{"compound": "NaInO2", "space_group": "R-3m", "system": "neutral Cu interstitial, 28-atom cell", "method": "GGA-PBEsol", "maximum atomic displacement in the host lattice [angstrom]": 0.711}
{"compound": "cubic Na2PtH6", "space_group": "Fm-3m, no. 225", "system": "(1 1 0) face, 7.7 Å film", "method": "HSE06@PBE", "E_vac − E_VBM [eV]": 6.93}
{"compound": "orthorhombic Au2SO4", "space_group": "Fddd, no. 70", "system": "atomically thin sheet, 1 layer", "method": "PBE+D3(BJ)", "electron affinity χ [eV]": 4.15}
{"compound": "rhombohedral SnBi2Se2Te2", "space_group": "R3m, no. 160", "system": "atomically thin sheet, 1 layer", "method": "HSE", "theoretical smallest valence-to-conduction band gap at the same k-point [eV]": 0.615}
{"compound": "orthorhombic Cu2NiSn", "space_group": "Cmcm, no. 63", "system": "(0 0 1) face, 6.5 Å film", "method": "GGA-PBE", "E_surf [J m⁻²]": 1.01}
{"compound": "monoclinic Ba2SrTi3O9", "space_group": "Pm, no. 6", "system": "N(O) defect (site 1 of 9), 11.1% N", "method": "GGA-PBE", "theoretical largest gap near EF [eV]": 0.282, "theoretical gap between the highest occupied and lowest unoccupied levels [eV]": 0.000}
{"compound": "monoclinic Ga2Al2SiO8", "space_group": "C2/m, no. 12", "method": "MACE-MPA-0 (machine-learned potential)", "lowest Γ-point phonon frequency excluding acoustic modes (imaginary reported as negative) [1/cm]": 110.8}
{"compound": "monoclinic Pt2Al9", "space_group": "P2_1/c, no. 14", "system": "(0 0 1) face, 4.4 Å film", "method": "GGA-PBEsol", "⟨dNN⟩ [angstrom]": 2.464, "height difference between the highest and lowest nuclei in the film [angstrom]": 4.043, "min. internuclear distance [angstrom]": 2.410}
{"compound": "khatyrkite (Al2Cu)", "system": "(1 0 0) face, 5.9 Å film", "method": "AM05", "remark": "doubtful: it includes the strain energy of another functional's geometry", "E_surf [J m⁻²]": 1.66}
{"compound": "rhombohedral ScZnAlO4", "space_group": "R3m, no. 160", "method": "GGA-PBEsol", "bulk modulus B [GPa]": 185}
{"compound": "monoclinic Sb6SeTe8", "space_group": "Cm, no. 8", "system": "As(Te) defect (site 5 of 5), 12.5% As", "method": "r2SCAN+D3(BJ)", "unit cell dimension a [angstrom]": 7.357, "b-axis length [angstrom]": 12.58, "lattice constant c [angstrom]": 10.28, "average of the 6 shortest interatomic distances from the doping site [angstrom]": 2.978, "relative change in mean atomic volume [%]": -4.130}
{"compound": "monoclinic ordered Sb2Te1.5Se1.5", "space_group": "Cm, no. 8", "system": "(0 1 0) face, 6.2 Å film", "method": "LDA", "⟨dNN⟩ [angstrom]": 2.688, "height difference between the highest and lowest nuclei in the film [angstrom]": 5.825, "min. internuclear distance [angstrom]": 2.500}
{"compound": "trigonal MgSnN2", "space_group": "P3m1, no. 156", "method": "GGA-PBE", "unit cell dimension a [angstrom]": 3.454, "lattice constant c [angstrom]": 5.598, "ρ [g/cm3]": 4.911, "⟨dNN⟩ [angstrom]": 2.065, "mean nearest-neighbour distance of Sn [angstrom]": 2.011}
{"compound": "Be3ZnO4", "space_group": "Amm2", "system": "(010) surface, 17.0 Å film", "method": "GGA-PBE", "electron affinity χ [eV]": 4.05}
{"compound": "Ba2AgSb", "space_group": "Fm-3m", "system": "(110) surface, 8.9 Å film", "method": "PBE+D3(BJ)", "electron affinity χ [eV]": 2.19}
{"compound": "hexagonal NbWSe4", "space_group": "P-6m2, no. 187", "system": "Sb(W) defect, 1 in 4", "method": "GGA-PBEsol", "remark": "doubtful: it includes the strain energy of another functional's geometry", "energy of substitution [eV]": 3.75}
{"compound": "Ge2SiP3", "space_group": "Cm", "system": "sheet, 1 layer", "method": "RPBE+D3", "E_vac − E_VBM [eV]": 5.58}
{"compound": "rhombohedral PbCdSSe", "space_group": "R3m, no. 160", "system": "(11-20) face, 4.0 Å film", "method": "PET-MAD-S 1.6 (machine-learned potential)", "E_surf [J m⁻²]": 0.17}
{"compound": "rock-salt SrTe", "space_group": "Fm-3m", "system": "(110) surface, 9.4 Å film", "method": "HSE06@PBE", "electron affinity χ [eV]": 2.19, "measured": "SrTe (Fm-3m): electron affinity 2.4 eV (temperature dependence of conductivity and thermionic emission)"}
{"compound": "rutile VO2", "space_group": "P42/mnm", "system": "(100) surface, 4.5 Å film", "method": "GGA-PBEsol", "D(E) averaged from about 0.2 eV below to about 0.2 eV above EF [states/eV per atom]": 0.394, "spin polarisation of the electronic states near the Fermi level [%]": 97.21, "highest spin moment of any atom [Bohr magnetons]": 1.020}
{"compound": "SbOBr", "space_group": "P4/nmm", "system": "sheet, 1 layer", "method": "r2SCAN+rVV10", "theoretical smallest valence-to-conduction band gap at the same k-point [eV]": 3.094}
{"compound": "hexagonal Be5Hf", "space_group": "P6/mmm, no. 191", "system": "Be(Hf) (q = 0) defect, 54-atom cell, Be-rich", "method": "GGA-PBE", "energy of formation [eV]": 1.28}
{"compound": "rhombohedral ordered Sc0.75Al0.25N", "space_group": "R-3m, no. 166", "method": "GGA-PBEsol", "V/N [A^3/atom]": 10.5}
{"compound": "strontiofluorite (SrF2)", "system": "(1 1 1) face, 6.7 Å film", "method": "GGA-PBEsol", "⟨dNN⟩ [angstrom]": 2.463, "height difference between the highest and lowest nuclei in the film [angstrom]": 4.930, "min. internuclear distance [angstrom]": 2.451}
{"compound": "NiAs-type NiBi", "space_group": "P6_3/mmc, no. 194", "system": "(11-20) face, 10.3 Å film", "method": "r²SCAN", "work function Φ [eV]": 4.32}
{"compound": "face-centered cubic Al", "method": "GGA-PBEsol", "V/N [A^3/atom]": 16.2, "measured": "volume 16.41 Å³/atom (diffraction)"}
{"compound": "Sc2AlN3", "system": "(10-10) film, about 8 Å thick ({211} on the underlying cubic axes), with Ga for the outermost Sc", "method": "HSE", "E_vac − E_VBM [eV]": 5.79}
{"compound": "Mg3Zn2O5", "space_group": "C2/m", "method": "SevenNet-l3i5 (machine-learned potential)", "bulk modulus B [GPa]": 156}
{"compound": "trigonal Ga2Al2N3P", "space_group": "P3m1, no. 156", "system": "Se(P) defect, 1 in 4", "method": "GGA-PBEsol", "energy of substitution [eV]": 0.30}
{"compound": "orthorhombic CdHgZnTe3", "space_group": "Imm2, no. 44", "system": "(1 0 0) face, 9.0 Å film", "method": "HSE06@PBE", "electron affinity χ [eV]": 3.64}
{"compound": "sphalerite ZnSe", "system": "(1 1 0) face, 4.0 Å film", "method": "GGA-PBE", "electron affinity χ [eV]": 3.04, "measured": "electron affinity 4.12 eV ((110) face, photoemission ionisation energy minus band gap)"}
{"compound": "BiP2V3C6", "system": "atomically thin sheet", "method": "optB88-vdW", "remark": "doubtful: it includes the strain energy of another functional's geometry", "E_form [eV atom⁻¹]": 0.55}